PBE+D3(BJ) gives a neutral vanadium-on-W antisite defect (site 2 of 3) in W₃VS₈ (Pmm2) (24-atom supercell) an average displacement of first-nearest-neighbor atoms away from the defect site of -0.052 Å and a largest atomic shift in the host crystal of 0.053 Å.
PW91 gives ordered Si₀.₃₇₅Ge₀.₆₂₅ (P4̄3m) a frequency of the highest optical mode at Γ in the computed cell of 392.9 cm-1 and a mixing enthalpy (reference states: Ge and Si, both in space group Fd3̄m) of 27.03 meV per atom.
WC predicts that CoCu₂ (I4/mmm) has an average DOS within approximately ±0.2 eV of the Fermi level of 0.809 states/eV per atom, a ⟨vF⟩ of 3.577 10⁵ m/s, a spin polarization near EF of -59.91 % and a maximum atom-resolved spin moment of 1.572 Bohr magnetons.
DFT-PBEsol gives Ba2LaTaO6 (C2/m) an a-axis lattice constant of 10.44 Å, a lattice constant b of 6.046 Å and a cell length c of 6.132 Å.
DFT-PBE predicts that a neutral Si(W) center in ordered W₀.₅Mo₀.₅Si (P6̄m2) (36-atom supercell, elemental reference states) has an E_form of 2.46 eV.
DFT-PBE gives a neutral V(Au) center in Hf₂Au (I4/mmm) (in-plane strain: -0.75% biaxial, plane: (001), cell size: 27 atoms, μ_Hf at the Hf-rich limit) (remark: doubtful: it includes the strain energy of another functional's geometry) an E_form of 0.83 eV.
DFT-PBEsol gives LaNi2As2 (I4/mmm) a calculated band gap of 0.00 eV.
PET-OMat-S (machine-learned potential) gives Ta₅NbC₆ (Pmmm) a V/N of 11.3 Å³ per atom.
DFT-PBEsol predicts that a (112̄0) slab of CuPt-ordered In₀.₅Al₀.₅P (R3m) (6.0 Å thick) has an EA of 4.94 eV.
vdW-DF-cx gives the (100) surface of Ga3AsP2 (Cmc21) (17.5 Å film) an EA of 3.73 eV.
revPBE gives a film, in (100) orientation, of RuNi (around 8 Å thick, {111} surface in the parent cubic setting) a calculated band gap of 0.00 eV.
DFT-PBEsol gives a Fe(Ir) center in rutile iridium oxide (sublattice concentration 1/8) an a-axis lattice constant of 4.463 Å, a cell length c of 3.127 Å, an avg. dopant–NN distance (6 neighbors) of 1.911 Å and a relative change in volume per atom of -2.162 %.
DFT-PBE predicts that a (100) slab of TaWN₂ (Imm2) (5.8 Å thick) has an E_surf of 2.29 J m-2.
In experiments on Si0.5Ge0.5 (alloy, amorphous), the optical gap is 1.45 eV (film, hydrogenated a-Si,Ge:H, about 50 at.% Ge, glow discharge, Tauc plot). GLLB-SC predicts that a (110) slab of zinc-blende Si₀.₅Ge₀.₅ (F4̄3m) (H-capped slab of thickness 5.9 Å) has a calculated band gap of 2.33 eV.
PBEsol+D3 gives ordered HgS₀.₅Se₀.₅ (P3m1) a frequency of the lowest Γ-point optical mode (negative values denote imaginary frequencies) of 19.71 cm-1.
As measured, AlN (F-43m) has a smallest direct gap of 5.93 eV (film, spectroscopic ellipsometry). HSEsol gives a (110) slab of AlN (aluminum nitride) (Fm3̄m) (8.6 Å thick) a calculated direct band gap of 2.192 eV.
PET-OMat-S (machine-learned potential) gives TiNiSi₄ (R3̄m) (remark: without LO-TO splitting) a highest optical phonon frequency at Γ of 390 cm-1.
PET-OMat-S (machine-learned potential) gives a neutral V(K) center in perovskite potassium magnesium fluoride (Pm3̄m) (40-atom supercell, elemental reference states) an E_form of 5.24 eV.
AM05 predicts that a neutral P(Fe) center in a sheet of FePS₃ (iron phosphorus trisulfide) (30-atom supercell) has a total spin moment ms of the cell of 1 Bohr magnetons and a maximum atom-resolved spin moment of 0.080 Bohr magnetons.
DFT-r2SCAN gives CuPt (P4/mmm) a V/N of 13.5 Å³ per atom.
PET-MAD-S 1.6 (machine-learned potential) gives AuCuSnBi (P3m1) a frequency of the lowest Γ-point optical mode (negative values denote imaginary frequencies) of 69.77 cm-1.
PBE+D3(BJ) predicts that an atomically thin sheet of MgSbSe₃ (R3̄) (2L) has an energy of cleavage of 0.37 J m-2.
DFT-PBE predicts that a N(O) center (4-fold site) in Ni₃SO₆ (R3) (sublattice concentration 1/24) (remark: not the ground state) has a total spin moment ms of the cell of 23 Bohr magnetons and a maximum atom-resolved spin moment of 1.577 Bohr magnetons.
PBE+D3(BJ) predicts that an atomically thin sheet of monoclinic indium monoselenide (4L) has a mean nearest-neighbour distance of 2.691 Å, a vertical height h between the lowest and highest atoms of 16.52 Å and an average spacing between adjacent layers of 4.426 Å.